Q: What does r2SCAN+U give for Fe2Na2F7 (space group Imma)?
A: The atomic volume is 13 A^3/atom.

Q: What does r2SCAN give for Co2FeSi (space group Fm-3m)?
A: The formation energy is -0.4 eV/atom.
Measurements on it find a formation enthalpy of -0.398 eV/atom (powder, 298 K, high-temperature direct synthesis calorimetry).

Q: What does r2SCAN give for Sn2CoSi2 (space group P-3m1)?
A: The magnetic moment per atom is 0.0 μB/atom.

Q: What does r2SCAN+U give for ReFeO4 (space group P2_12_12)?
A: The max. atomic moment is 3.86 μB, the μ0M is 0.00 T, the magnitude of the spin polarisation of the Fermi-level density of states is 0.00 % and the energy of the lowest non-ferromagnetic order relative to the ferromagnetic state is -56.9 meV per magnetic atom.

Q: What does r2SCAN give for Hf3Si5 (space group Cmcm)?
A: The ρ is 8.57 g/cc and the D(EF) is 0.28 per eV per atom.

Q: What does r2SCAN+U give for MgCa4O5 (space group R-3m) (spin-paired calculation)?
A: The atomic volume is 13 A^3/atom.

Task: estimate the r2SCAN result for Ag3Sn6As (space group P-4).
Answer: atomic volume 29 A^3/atom

Task: estimate the r2SCAN result for Fe3Mn4 (space group I4/mmm).
Answer: ρ 7.11 g/cc, formation energy with respect to competing phases 36 meV/atom, atomisation energy per atom 3.81 eV/atom and D(EF) 0.71 per eV per atom

Task: estimate the r2SCAN result for SrCa4Si2 (space group Pmc21).
Answer: magnetic moment per atom 0.1 μB/atom

Q: What does r2SCAN give for Al2B (space group P-1)?
A: The ρ is 2.76 g/cc, the atomisation energy per atom is 4.43 eV/atom and the D(EF) is 0.265 per eV per atom.

Task: estimate the PBEsol result for MnZrSi (space group Pnma).
Answer: magnetic moment per atom 0.0 μB/atom

Q: What does r2SCAN+rVV10 give for Ti2SiS5 (space group P-1)?
A: The max. atomic moment is 0.73 μB, the μ0M is 0.00 T and the energy of the lowest non-ferromagnetic order relative to the ferromagnetic state is -20 meV per magnetic atom.